Computed values

Within r²SCAN, the point defect Si_{In} in Ni3Sn-type Ni3In (1/6 substitution) is found to have a lattice parameter a of 5.219 Å, a lattice constant c of 4.163 Å, an average bond length at the dopant site (12 nearest neighbors) of 2.517 Å and a change in cell volume per atom of -3.063 %.
Within r²SCAN, the point defect Ru_{Rh} in LiScRhSb in F-43m (1/8 substitution) is found to have a substitution energy E_sub of 1.17 eV.
Within r²SCAN, the point defect Ta_{Nb} in Sc3NbO in R-3m (1/7 substitution) is found to have a substitution energy E_sub of 0.30 eV.
A neutral C-on-N antisite in Ti4C3N in Pm-3m (32-atom cell, from the pure elements) was studied in LAK (remark: doubtful: it includes the strain energy of another functional's geometry), where its E_f equals 1.93 eV.
Ca9Ag18Cd2Ga16 in C2/m (widely separated impurity pair) was studied in r2SCAN+SOC, where its near-Fermi-level density of states (DOS, window half-width ≈ 0.4 eV) equals 0.459 states/eV per atom.
Within DFT-LDA, SrCaAu2Sn2 in P-3m1 is found to have a computed energy band gap of 0.00 eV.
The point defect Bi_{Se} in PdSiS2Se in C2/m (1/6 substitution) was studied in HSE, where its computed HOMO-LUMO gap equals 0.924 eV, its total magnetization of the cell equals 1 μB and its maximum spin magnetic moment on a single atom equals 0.175 μB.
Within r²SCAN, C15 YCo2 is found to have a lattice parameter a of 7.177 Å. In experiments on it, a = 7.223 Å (cubic Laves phase (C15), X-ray diffraction).
Within HSEsol, a 2D slab of ScGeSe3 in Cmc2_1 (1 monolayer) is found to have a computed energy band gap of 0.00 eV.
Within HSE, the neutral point defect Ga_{Y} in Y2Ga3Al3 in Pmmm (32-atom cell, chemical potentials of the pure elements) (remark: doubtful: it includes the strain energy of another functional's geometry) is found to have an E_f of 3.13 eV.
The point defect Mo_{Ti} in ZrTiAs2 in P6_3mc (1/8 substitution) was studied in GGA-PBEsol, where its substitution energy E_sub equals 2.10 eV.
The (10-10) surface of Ag2CrO2 in P-3m1 (5.0 Å film) was studied in r²SCAN, where its near-Fermi-level density of states (DOS, window half-width ≈ 0.2 eV) equals 0.295 states/eV per atom, its DOS spin polarization near E_F equals 70.52 % and its maximum spin magnetic moment on a single atom equals 2.344 μB.
Within GGA-PBEsol, the (110) surface of V3Cr2Ru in P4/mmm (6.2 Å film) is found to have a surface energy γ of 3.37 J/m2.
Within GGA-PBEsol, the point defect Ga_{Cr} in α-Cr (1/32 substitution) is found to have a near-Fermi-level density of states (DOS, window half-width ≈ 0.4 eV) of 0.728 states/eV per atom.
Within r²SCAN, the neutral point defect v_{Zn} (site 2 of 5) in CdZn7Se2Te6 in Pmm2 (cell size N_atoms = 32) is found to have a computed maximum bandgap in the neighbourhood of the Fermi energy of 1.449 eV and a computed HOMO-LUMO gap of 0.000 eV.
Mn4C in Pm-3m was studied in r2SCAN+rVV10, where its near-Fermi-level density of states (DOS, window half-width ≈ 0.4 eV) equals 0.715 states/eV per atom, its DOS spin polarization near E_F equals -30.35 % and its maximum spin magnetic moment on a single atom equals 3.994 μB.
Within vdW-DF2, a thin (110)-oriented layer of CeC2 (ca. 10 Å thick, outermost cerium exchanged for strontium) is found to have a work function Φ of 2.59 eV.
Within r²SCAN, ScHfGe4(010) surface in Amm2 (5.7 Å thick layer) is found to have an average nearest-neighbor distance ⟨d_NN⟩ of 2.654 Å and a shortest interatomic contact of 2.463 Å.
The neutral point defect v_{C} (site 4 of 5) in Hf2Zr2MoC5 in R3m (cell size N_atoms = 30) was studied in r²SCAN, where its near-Fermi-level density of states (DOS, window half-width ≈ 0.4 eV) equals 0.220 states/eV per atom.
CsKMoOF5 in Imm2 was studied in RS-DDH, where its computed energy band gap equals 6.30 eV.
Within DFT-LDA, the point defect Cd_{Ag} in Ag2Zn7 in P-31m (1/6 substitution) is found to have a near-Fermi-level density of states (DOS, window half-width ≈ 0.4 eV) of 0.311 states/eV per atom.
AgGaSeTe in I2_12_12_1 was studied in HSE, where its computed maximum bandgap in the neighbourhood of the Fermi energy equals 1.279 eV and its computed HOMO-LUMO gap equals 1.279 eV.
The neutral point defect v_{Pd} (site 2 of 5) in Sc3Pd12Sb in P4/mmm (32-atom cell, chemical potentials of the pure elements) was studied in r2SCAN+D3(BJ)-ATM+SOC (remark: doubtful: it includes the strain energy of another functional's geometry), where its E_f equals 1.02 eV.
MnCoGe(10-10) surface in P6_3/mmc (7.0 Å thick layer) was studied in GGA-PBEsol, where its surface energy γ equals 2.15 J/m2.